First-principles data

Crystal  Symmetry  System  Theory  Remark  Computed smallest direct gap [eV]  measured
HfSiO4  R-3m  +1.5% biaxial strain in the (0001) plane  GW (G0W0@PBE)  -  6.955  -
orthorhombic InS  Pnnm  +4.5% shear strain between [100] and [001]  HSE06@PBE  -  2.269  unstrained InS (orthorhombic, Pnnm): smallest direct gap = 2.58 eV (single crystal, 10 K, optical absorption)
GeSiO4  Cmmm  -  GGA-PBE  -  2.696  -
Ti2InTlS6  Pmm2  on the lattice of TlGaTi2S6  GGA-PBE  doubtful: it relaxed to a cell whose proportions differ from the given one's by over 8%  0.530  -
cubic TiSrO3  Pm-3m  started as Pm-3m  GGA-PBE  -  2.233  smallest direct gap = 3.77 eV (cubic perovskite, single crystal, 300 K, spectroscopic ellipsometry)
monoclinic Li2CO3  -  -  GGA-PBE  -  5.225  optical gap = 7.5 eV (roughly, between 7.1 and 7.6 eV by the onset's assumed shape, at 295 K, by reflection electron energy loss spectroscopy)
WSnO5  Cm  +1.5% biaxial strain in the (001) plane  HSE06 hybrid DFT  -  3.769  -
ordered Ba3Si0.5Ge0.5O5  I-42m  -  HSE06@PBE  -  4.952  -
c-HfO2  -  -  PBEsol0  -  5.976  HfO2 (phase not stated): smallest direct gap = 5.9 eV
MoHfLi2O6  C2  -0.8% biaxial strain in the (010) plane  GGA-PBE  -  2.687  -
Ge8SSe7  Pm  -3% biaxial strain in the (001) plane  LDA+SOC  doubtful: the gap is so narrow that the bands may be crossed or inverted  0.067  -
Ag2Na3Cl5  C2/m  -  WC  -  2.548  -
MgSnGe2O4  I4mm  at 2 GPa  DFT-LDA  -  1.543  -
InSbNi2O6  R3  -  r2SCAN meta-GGA  -  1.142  -
AgKBr2  P-3m1  at 1 GPa  r2SCAN meta-GGA  -  2.990  -
BN  Fmm2  +1.2% uniaxial strain along [100]  HSE06 hybrid DFT  -  5.882  BN (hexagonal (layered), P63/mmc): smallest direct gap = 6.42 eV (film, 300 K, photocurrent excitation spectroscopy)
Ge2PBr  -  two-dimensional structure, -2% biaxial strain in its plane  optB88-vdW  -  1.276  -
MgPb2Zn3Se6  P31m  -  GGA-PBE  -  0.712  -
TaYBa2O6  P4/mmm  -  HSE06@PBE  -  4.348  TaYBa2O6 (Fm-3m): band gap = 4.6 eV (powder, diffuse reflectance)
HfP2S6  Fdd2  -  HSE06 hybrid DFT  -  3.380  -
PbSb2Te4  -  two-dimensional structure  HSE03  -  1.182  -
rock-salt SnTe  Fm-3m  +2% biaxial strain in the (001) plane, other dimensions held  LAK  -  0.443  unstrained SnTe (NaCl type, Fm-3m): band gap = 0.3 eV
Al3PAsSb  P3m1  +2.25% shear strain between [0001] and [11-20]  PBE0@PBE  -  2.057  -
Nowotny–Juza MgLiAs  -  +0.75% uniaxial strain along [001]  GGA-PBE  -  1.586  -
SnS2  I-42d  +2.4% biaxial strain in the (001) plane, other dimensions held  WC  -  1.809  unstrained SnS2 (P-3m1): smallest direct gap = 2.88 eV (optical measurement)
InAl2P3  Cmc21  -2.25% biaxial strain in the (001) plane, other dimensions held  HSE06@PBE  -  2.858  -
TaTiGaO6  P42nm  -  r2SCAN0  -  4.525  -
TiLaKO4  I4mm  -  HSEsol  -  3.569  TiLaKO4 (P4/nmm): band gap = 4.09 eV (powder)
CuAuCl2  P3m1  -  PBEsol0  -  1.568  -
LaSb3O8  Cm  on the lattice of LaBi3O8  TPSS  -  1.867  -
ZrGe2O6  C222  -  HSE06@PBE  -  6.091  -
Re2InNaO8  I-4  -  HSE06 hybrid DFT  -  2.623  -